First-principles data

Q: What does GGA-PBE give for Ti2Co3Al3 (P-4m2) (+0.75% biaxial strain in the (001) plane)?
A: The lattice constant a is 3.721 Å, the lattice constant c is 7.747 Å, the density is 5.471 g/cm³, the mean distance to the nearest neighbour is 2.630 Å, the shortest distance from Ti to its first shell of neighbours is 2.626 Å and the longest distance from Ti to its first shell of neighbours is 2.746 Å.

Task: estimate the PBE+D3 result for NaAgClBr (R3m, rhombohedral).
Answer: mean electron effective mass 0.30 electron masses

Task: estimate the DFT-LDA result for Sc2CaSnO6 (R3) (remark: doubtful: it includes the strain energy of another functional's geometry).
Answer: formation energy -3.29 eV per atom

Q: What does PBEsol+D3(BJ) give for dicopper oxide (Fm-3m, cubic)?
A: The volume is 10.6 Å³ per atom.
In experiments on Cu2O (Pn-3m), the volume is 12.96 Å³/atom (diffraction).

Task: estimate the DFT-LDA result for Al5P2As3 (R3m, rhombohedral) (+1% isotropic strain within the (0001) plane).
Answer: calculated band gap 1.28 eV

Q: What does GGA-PBE give for anti-PbCl2-type caesium selenide?
A: The formation energy is -1.07 eV per atom.

Task: estimate the SevenNet-0+D3(BJ) (machine-learned potential) result for SrAl2HfO6 (strontium aluminum hafnium oxide) (Imm2, orthorhombic).
Answer: formation energy -3.21 eV per atom

Q: What does GGA-PBE give for intermetallic Ti3Co2Al2 (C2/m, monoclinic)?
A: The density of states within about 0.2 eV of the Fermi level is 0.868 states/eV per atom.